Computed values

At the HSE06+D3 level, monoclinic Cl1 O1 Sr1 (space group C2/m, no. 12) (on the lattice of CaOCl) shows a calculated lowest direct bandgap of 5.441 eV. At the DSH level, scheelite-type barium tungstate (space group I41/a, no. 88) shows a calculated lowest direct bandgap of 8.163 eV. At the vdW-DF level, B1 yttrium mononitride (+1.5% biaxial strain in the (001) plane, other dimensions held) shows a calculated lowest direct bandgap of 0.810 eV. Experimentally, unstrained YN (Fm-3m) has a smallest direct gap of 1.45 eV (powder, optical absorption edge). At the rMS-RPBEl level, monoclinic Al1 La1 Se2 (space group P21, no. 4) shows a calculated lowest direct bandgap of 0.989 eV. At the DSH level, hexagonal potassium peroxide (KO) (space group P63/mmc, no. 194) shows a calculated lowest direct bandgap of 7.197 eV. According to mTASK, ScInSSe (space group R3m) has a calculated lowest direct bandgap of 1.962 eV. At the HSE06 level, Cs2NaSbBr6 (space group Fm-3m) shows a calculated lowest direct bandgap of 3.417 eV. At the r²SCAN level, tetragonal O5 Pb1 Sr4 (space group I4, no. 79) shows a calculated lowest direct bandgap of 3.489 eV. According to HISS+SOC, orthorhombic N2 O1 Ta1 Y1 (space group Pmc21, no. 26) has a calculated lowest direct bandgap of 3.569 eV. As measured, N2 O1 Ta1 Y1 (alloy, Pnma) has a band gap of 2.1 eV (diffuse reflectance). According to r2SCAN+D3(BJ)-ATM, monoclinic scandium aluminate (ScAlO3) (space group P21/m, no. 11) (+3% biaxial strain in the (100) plane) has a calculated lowest direct bandgap of 5.509 eV. According to HSE06, tetragonal Ag1 F5 O1 Rb2 Zr1 (space group I4mm, no. 107) (on the lattice of Rb2NaZrOF5) has a calculated lowest direct bandgap of 5.110 eV. According to evGW0@r2SCAN, tetragonal ordered Cd0.25Hg0.5Zn0.25Te (space group P-4m2, no. 115) (-2% biaxial strain in the (110) plane) has a calculated lowest direct bandgap of 0.751 eV. According to r2SCANh, orthorhombic Al1 N4 Sc2 Y1 (space group Cmmm, no. 65) (+2.4% biaxial strain in the (010) plane) has a calculated lowest direct bandgap of 1.276 eV. At the PBEsol+D3 level, Ga2AlP3 (space group C222) (on the lattice of Ga2AlAs3) shows a calculated lowest direct bandgap of 1.328 eV. At the PBEsol0 level, CaC2-type barium peroxide shows a calculated lowest direct bandgap of 4.440 eV. According to HSE06+D3(BJ), orthorhombic In1 S3 Sb1 (space group Cmc21, no. 36) (on the lattice of InAsS3) has a calculated lowest direct bandgap of 1.754 eV. At the HSE06 level, Ge2Si3 (space group Imm2) shows a calculated lowest direct bandgap of 0.931 eV. According to RS-DDH, monoclinic ordered Al1.5Ga0.5S2Se (space group Cm, no. 8) has a calculated lowest direct bandgap of 4.224 eV. At the HSE06+D3(BJ) level, W3MoS3Se5 (space group P3m1) (at 3 GPa) shows a calculated lowest direct bandgap of 1.646 eV. At the HISS level, rhombohedral ordered Mg0.5Zn0.5SnO3 (space group R3, no. 146) shows a calculated lowest direct bandgap of 5.263 eV and a directional harmonic mean hole mass ⟨1/mh*⟩⁻¹ of 2.243 m0. According to LDA, rhombohedral ordered MgS0.5Se0.5 (space group R-3m, no. 166) has a calculated lowest direct bandgap of 2.676 eV. According to HSE12, Hg3ZnTe4 (space group Amm2) (at 2 GPa) has a calculated lowest direct bandgap of 0.790 eV. According to HISS+SOC, Sr4HfPbO8 (space group P2/m) (+2.25% shear strain between [001] and [010]) has a calculated lowest direct bandgap of 4.343 eV, a ΔE vs. the undeformed cell of 1.661 meV atom⁻¹ and a shear stress of 1.578 GPa. At the GW (G0W0 from r2SCAN) level, MgZn2O3 (space group I4/mmm) (at 6 GPa) shows a calculated lowest direct bandgap of 4.964 eV. In the lab, MgZn2O3 (alloy, P63mc) shows a band gap of 3.99 eV (film, optical transmission). According to GW (G0W0 from r2SCAN), vacancy-ordered double perovskite cesium hexachloroplumbate(IV) (on the lattice of Cs2GeCl6) has a calculated lowest direct bandgap of 3.559 eV. According to HSE06, NaAg2GaCl6 (space group R3) has a calculated lowest direct bandgap of 3.639 eV. According to GW (G0W0 from r2SCAN), hexagonal As1 B1 Ga1 N1 (space group P-6m2, no. 187) (+1% biaxial strain in the (0001) plane) has a calculated lowest direct bandgap of 0.615 eV. According to r²SCAN, tetragonal ordered Mg0.5Zn0.5O (space group P-4m2, no. 115) (-4.5% biaxial strain in the (001) plane, other dimensions held) has a calculated lowest direct bandgap of 2.402 eV. Experiment gives Mg0.5Zn0.5O (alloy, P63mc) a band gap of 4.5 eV (film). At the HSE06 level, Cu2SiS3 (space group Cmc21) (-2% biaxial strain in the (001) plane) shows a calculated lowest direct bandgap of 2.564 eV, a ΔE vs. the undeformed cell of 7.227 meV atom⁻¹ and a mean in-plane stress σ∥ (positive = tensile) of -3.328 GPa. Measurements on unstrained Cu2SiS3 (Cc) find a band gap of 2.56 eV (powder). At the HSEsol level, half-Heusler ScAuSn (space group F-43m, no. 216) shows a calculated lowest direct bandgap of 1.720 eV. At the HSE06 level, CsCd4As3 (space group P4/mmm) shows a calculated lowest direct bandgap of 0.821 eV. At the PBEsol level, NaAgIn2S4 (space group I-4) shows a calculated lowest direct bandgap of 1.017 eV.